Simulation summary

| formula | space group | case | functional | remark | V/N [Å³/atom] | observed |
|---|---|---|---|---|---|---|
| K2TaAlO6 | P4/mmm | P4/mmm order with 33% unlike pairs | PBEsol+SOC | - | 12.0 | - |
| SnGeSSe3 | P3m1 | +0.8% biaxial strain in the (0001) plane | HSE06+D3 | - | 24.3 | - |
| ordered TiTaS0.5Se3.5 | #156 | - | r2SCAN+D3(BJ) | - | 21.5 | - |
| NbTi5 | #38 | -2% [001] uniaxial strain | SevenNet-0 (machine-learned potential) | doubtful | 17.3 | - |
| AgAsBaSr | #216 | - | PET-MAD-S 1.6 (machine-learned potential) | - | 30.6 | - |
| ordered Sr0.75Ca0.25O | #221 | - | PBEsol | - | 16.1 | - |
| LuOSn | #129 | - | HSE06 | - | 19.4 | - |
| AlNaSi | #129 | ε_biax = -2% in the (001) plane | PBEsol | - | 19.9 | unstrained AlNaSi (P4/nmm): volume = 21.03 Å³/atom (diffraction) |
| HgPb2Sn3Te6 | #12 | -2.4% [010] uniaxial strain | PBEsol | - | 31.0 | - |
| ordered TiS1.5Te0.5 | #156 | pressurized to 4 GPa | optB88-vdW | - | 19.9 | - |
| C12H14N4O2 | #14 | pressurized to 1.5 GPa | r2SCAN+D3(BJ) | - | 7.9 | C12H14N4O2 (P21/c) at ambient pressure: volume = 9.33 Å³/atom (288 K, diffraction) |
| C6N4 | #14 | - | HSE06+D3(BJ) | - | 15.6 | - |
| Co4Ni | #71 | - | BEEF-vdW | - | 11.0 | - |
| Ge2N2O | Imm2 | +1% biaxial strain in the (100) plane | MACE-MPA-0 (machine-learned potential) | - | 14.4 | unstrained Ge2N2O (Cmc21): volume = 13.68 Å³/atom (diffraction) |
| FeMo4 | #87 | - | r²SCAN | - | 15.0 | - |
| Cd4HgTe6Zn | #156 | - | r²SCAN | - | 34.2 | - |
| Hg2MgTe6Zn3 | #5 | - | HSE06 | - | 31.7 | - |
| MoSe4Ti | #12 | - | r2SCAN+rVV10 | - | 21.1 | - |
| Mo2NbO6 | #136 | ε_biax = +3% in the (100) plane | r²SCAN | - | 11.6 | - |
| Hg3Zn2Te5 | R-3m | - | PET-OMAD-S (machine-learned potential) | - | 25.3 | - |
| C4H10N2O4 | #56 | ε_biax = -2% in the (010) plane | rVV10 | - | 8.3 | unstrained C4H10N2O4 (Pccn): volume = 8.60 Å³/atom (293 K, diffraction) |
| CoMoNi2Si4W | #5 | - | HSE06 | - | 13.8 | - |
| Sc5MnPd4 | P4/mmm | spins alternating (110) planes | r²SCAN | - | 18.4 | - |
| MnIr4CuGa2 | P4/mmm | - | LDA | not the ground state | 13.0 | - |